Lu2CoGa8 (P4/mmm): calculated and measured properties

Debye temperature
- calculated, DFT-r2SCAN: 325 K
- measured: 301 K (tetragonal, single crystal, calorimetric, heat capacity)